Calculated properties

Compound & Space group & Case & Theory & Volume [Å³ per atom] & experiment \\
\hline
Mg2FeH6 & Fm-3m & - & SCAN & 7.0 & volume = 7.38 Å³/atom (diffraction) \\
Fe$_{2}$Ni$_{3}$Ge & P$\bar{3}$m1 & - & r2SCAN meta-GGA & 11.7 & - \\
FeCo3Ge & Cmcm & at 6 GPa & r2SCAN meta-GGA & 11.1 & - \\
LuGa3C3 & Cc & - & r2SCAN meta-GGA & 13.2 & - \\
TiPt$_{8}$ & I4/mmm & uniaxial strain ε = -1% along [110] & GFN1-xTB (tight binding) & 16.8 & unstrained TiPt8 (I4/mmm): volume = 14.96 Å³/atom (diffraction) \\
bcc Fe & - & uniaxial strain ε = -0.8% along [111] & EAM (force field) & 11.6 & unstrained Fe (Im-3m): volume = 11.76 Å³/atom (298 K, diffraction) \\
Ba$_{3}$GeO & Pm$\bar{3}$m & - & SevenNet-0 (machine-learned potential) & 32.8 & - \\
Mg$_{2}$HfGa & P4/mmm & - & r2SCAN meta-GGA & 19.0 & - \\
Na2CuSnCl6 & R3 & at 2 GPa & MACE-MPA-0 (machine-learned potential) & 23.6 & - \\
Ba2UP2O10 & C2/m & +2.25% biaxial strain in the (100) plane & r2SCAN+D3(BJ)-ATM & 15.9 & unstrained Ba2UP2O10 (C2/m): volume = 15.35 Å³/atom (293 K, diffraction) \\
Cd$_{3}$SbBr$_{3}$ & Pm$\bar{3}$m & - & HSE06 hybrid DFT & 28.6 & - \\
TaNi$_{5}$Al$_{4}$ & P4/mmm & - & r2SCAN meta-GGA & 12.2 & - \\